Formula & Symmetry & System & Theory & Remark & Result & experiment \\
\hline
GeSe$_3$ & P2$_1$/m, #11 & under biaxial strain of +1.6% in the (001) plane, other dimensions fixed & r²SCAN+rVV10 & - & mean distance to the nearest neighbour 2.395 Å; shortest distance from Ge to its first shell of neighbours 2.591 Å; longest distance from Ge to its first shell of neighbours 3.152 Å & - \\
MgZrHg & P4/nmm, #129 & - & BEEF-vdW & doubtful & shear modulus (Hill average) 30.75 GPa; Poisson's ratio (Hill average) 0.285; longitudinal speed of sound in a polycrystal 3.614 km/s; transverse speed of sound in a polycrystal 1.980 km/s; elastic Debye temperature 233.5 K & - \\
LaScOTe$_2$ & P4/nmm, #129 & - & r2SCAN & - & reflectance at 589 nm 34.13 %; refractive index at 589 nm 3.552; extinction coefficient at 589 nm 0.923; refractive index at 193 nm 1.863; extinction coefficient at 193 nm 1.632 & - \\
MgY$_2$Se$_4$ & I$\bar{4}$, #82 & - & HSE06 & - & formation energy -1.68 eV/atom & - \\
AuVS2 & R-3m & - & PET-MAD-S 1.6 (machine-learned potential) & - & volume 17.3 Å³/atom & AuVS2 (P63/mmc): volume 16.49 Å³/atom (diffraction) \\
ordered KSbTe$_{0.5}$Se$_{1.5}$ & P1, #1 & - & HLE17 & doubtful & hole mass (harmonic mean over directions) 1.953 m_e & - \\
α-SnSe & - & - & SG4 & - & hole mass (harmonic mean over directions) 0.287 m_e & hole mass 0.35 m_e (photoemission) \\
ordered Fe$_3$Ga$_{0.5}$In$_{0.5}$ & P4/mmm, #123 & at the lattice parameters of Fe$_6$GaAl & HSE12s & - & calculated band gap 0.00 eV & - \\
BeFe$_2$Si & P4/mmm, #123 & - & vdW-DF2 & - & volume 10.2 Å³/atom & - \\
Zr2V2C3N & R-3m & - & r²SCAN+SOC & - & density of states within about 0.2 eV of the Fermi level 0.360 states/eV per atom & - \\
As$_2$SO$_2$ & P1, #1 & P1-ordered, unlike-pair fraction 44% & DD-RSH-CAM & - & calculated band gap 4.54 eV & - \\
Ti3Cu5Al2 & P4/mmm & - & EAM (force field) & - & volume 14.6 Å³/atom & - \\